First-principles data

* SnSiO4 (space group P2), -1% uniaxial strain along [010]: r²SCAN lattice constant a 5.758 Å, lattice constant b 5.210 Å, lattice constant c 8.403 Å, density 4.206 g/cm³, mean distance to the nearest neighbour 1.713 Å, shortest distance from Si to its first shell of neighbours 1.616 Å
* tetragonal Si3Sr5 (space group No. 140), +1.5% (001) biaxial strain: GGA-PBEsol lattice constant a 8.092 Å, lattice constant c 15.44 Å, density 3.432 g/cm³, mean distance to the nearest neighbour 3.073 Å, shortest distance from Si to its first shell of neighbours 2.457 Å, longest distance from Si to its first shell of neighbours 3.413 Å [experiment: unstrained Si3Sr5 (I4/mcm): a = 8.089, c = 15.733 Å (298 K, diffraction)]
* tetragonal NbO8Rb3 (space group No. 121): r²SCAN lattice constant a 7.099 Å, lattice constant c 7.966 Å, density 3.949 g/cm³, mean distance to the nearest neighbour 1.862 Å [experiment: a = 7.061, c = 8.063 Å (single crystal, single-crystal X-ray diffraction)]
* cubic BaMnO6SrW (space group No. 216), at 12 gigapascals: GGA-PBEsol (remark: doubtful: the run may have ended in a false, metastable or unconverged electronic or spin state) lattice constant a 7.761 Å, density 7.952 g/cm³, mean distance to the nearest neighbour 2.092 Å, shortest distance from O to its first shell of neighbours 1.925 Å, longest distance from O to its first shell of neighbours 1.955 Å, change in volume -11.12 %
* orthorhombic NbO6Pb2Sc (space group No. 25), -3% (010) biaxial strain: GGA-PBEsol lattice constant a 3.882 Å, lattice constant b 8.232 Å, lattice constant c 4.105 Å, density 8.206 g/cm³, mean distance to the nearest neighbour 2.030 Å, shortest distance from O to its first shell of neighbours 1.836 Å
* monoclinic O3SnZn (space group No. 12): GGA-PBEsol lattice constant a 12.87 Å, lattice constant b 3.240 Å, lattice constant c 6.065 Å, density 6.284 g/cm³, mean distance to the nearest neighbour 1.961 Å, β of the conventional cell 104.0 °
* monoclinic Fe5O8P (space group No. 5): PBE+U lattice constant a 10.18 Å, lattice constant b 5.908 Å, lattice constant c 6.079 Å, β of the conventional cell 123.8 °
* Sn2SSe3 (space group C2/m), -2% biaxial strain in the (100) plane: PBE+D3(BJ) lattice constant a 25.18 Å, lattice constant b 3.725 Å, lattice constant c 6.442 Å, density 5.757 g/cm³, mean distance to the nearest neighbour 2.661 Å, shortest distance from Se to its first shell of neighbours 2.694 Å
* monoclinic Se8Ti5Tl (space group No. 12), at 3 gigapascals: GGA-PBE lattice constant a 18.58 Å, lattice constant b 3.518 Å, lattice constant c 9.053 Å, density 6.223 g/cm³, mean distance to the nearest neighbour 2.582 Å, shortest distance from Tl to its first shell of neighbours 3.397 Å [experiment: Se8Ti5Tl (C2/m): a = 18.773, b = 3.583, c = 9.107 Å (diffraction, on the paper's own axes)]
* rhombohedral Ga2IrPtSc4 (space group No. 166): GGA-PBEsol lattice constant a 4.621 Å, lattice constant c 22.64 Å, density 8.407 g/cm³, mean distance to the nearest neighbour 2.812 Å, shortest distance from Sc to its first shell of neighbours 2.808 Å, longest distance from Sc to its first shell of neighbours 2.855 Å
* Co2Ag (space group I4/mmm), -3.6% biaxial strain in the (001) plane: GGA-PBEsol lattice constant a 2.574 Å, lattice constant c 11.12 Å, density 10.18 g/cm³, mean distance to the nearest neighbour 2.419 Å, shortest distance from Co to its first shell of neighbours 2.341 Å, longest distance from Co to its first shell of neighbours 2.341 Å
* monoclinic HfO4Zr (space group No. 4), +3% (010) biaxial strain: GGA-PBEsol lattice constant a 5.176 Å, lattice constant b 4.962 Å, lattice constant c 5.389 Å, density 8.008 g/cm³, mean distance to the nearest neighbour 2.074 Å, shortest distance from Zr to its first shell of neighbours 2.063 Å
* PbSi7C8 (space group R3m), -1% biaxial strain in the (0001) plane: GGA-PBEsol lattice constant a 3.119 Å, lattice constant c 62.53 Å, density 4.726 g/cm³, mean distance to the nearest neighbour 1.893 Å, shortest distance from Pb to its first shell of neighbours 2.110 Å, longest distance from Pb to its first shell of neighbours 2.272 Å
* Janus SnSSe (space group P3m1): PBE+D3(BJ) lattice constant a 3.753 Å, lattice constant c 5.908 Å, density 5.292 g/cm³, mean distance to the nearest neighbour 2.643 Å
* monoclinic P2W, uniaxially strained by +1.5% along [010]: GGA-PBEsol lattice constant a 8.452 Å, lattice constant b 3.197 Å, lattice constant c 7.425 Å, density 9.328 g/cm³, mean distance to the nearest neighbour 2.382 Å, shortest distance from P to its first shell of neighbours 2.191 Å [experiment: P2W (alpha, monoclinic OsGe2-type, C2/m): a = 8.49, b = 3.162, c = 7.456 Å (single crystal, single-crystal X-ray diffraction, on the paper's own axes); unstrained P2W (α, C2/m): density 9.3 g/cm³]
* hexagonal AgCo (space group No. 187), uniaxially strained by -1.2% along [1-100]: GGA-PBEsol lattice constant a 2.649 Å, lattice constant c 4.479 Å, density 10.08 g/cm³, mean distance to the nearest neighbour 2.649 Å, shortest distance from Ag to its first shell of neighbours 2.649 Å, longest distance from Ag to its first shell of neighbours 2.723 Å
* tetragonal AsEuGaRu2 (space group No. 107), -0.75% (001) biaxial strain: GGA-PBE lattice constant a 4.270 Å, lattice constant c 10.25 Å, density 8.864 g/cm³, mean distance to the nearest neighbour 2.607 Å, shortest distance from Ru to its first shell of neighbours 2.419 Å, longest distance from Ru to its first shell of neighbours 2.481 Å
* monoclinic AlGa2P3 (space group No. 8): GGA-PBEsol lattice constant a 16.79 Å, lattice constant b 3.855 Å, lattice constant c 7.708 Å, density 3.548 g/cm³, mean distance to the nearest neighbour 2.358 Å, β of the conventional cell 103.3 °
* cubic AlAs: GGA-PBE lattice constant a 5.732 Å, density 3.593 g/cm³, mean distance to the nearest neighbour 2.482 Å, shortest distance from Al to its first shell of neighbours 2.482 Å, longest distance from Al to its first shell of neighbours 2.482 Å [experiment: a = 5.66 Å (cubic, single crystal, 300 K), density 3.732 g/cm³ (sphalerite, 293 K, X-ray density)]
* GeSi3C3Sn (space group C2), +4.5% biaxial strain in the (001) plane: GGA-PBEsol lattice constant a 11.11 Å, lattice constant b 5.004 Å, lattice constant c 9.371 Å, density 4.410 g/cm³, mean distance to the nearest neighbour 2.023 Å, shortest distance from Sn to its first shell of neighbours 2.217 Å
* tetragonal N2Sr2Zn (space group No. 139), +2% (001) biaxial strain: GGA-PBEsol lattice constant a 3.893 Å, lattice constant c 12.60 Å, density 4.674 g/cm³, mean distance to the nearest neighbour 2.084 Å, shortest distance from Zn to its first shell of neighbours 1.819 Å, longest distance from Zn to its first shell of neighbours 1.819 Å [experiment: unstrained N2Sr2Zn (I4/mmm): a = 3.857, c = 12.935 Å (diffraction)]
* tetragonal EuFe4P2 (space group No. 136): PBE+U lattice constant a 7.175 Å, lattice constant c 3.631 Å
* PtNiGeSi (space group P21/m), -1.5% biaxial strain in the (100) plane: GGA-PBE lattice constant a 5.579 Å, lattice constant b 3.498 Å, lattice constant c 5.905 Å, density 10.21 g/cm³, mean distance to the nearest neighbour 2.355 Å, shortest distance from Si to its first shell of neighbours 2.280 Å
* WIrO4 (space group Cmmm), -1.6% uniaxial strain along [010]: LDA lattice constant a 6.457 Å, lattice constant b 6.522 Å, lattice constant c 3.029 Å, density 11.46 g/cm³, mean distance to the nearest neighbour 1.945 Å, shortest distance from Ir to its first shell of neighbours 1.967 Å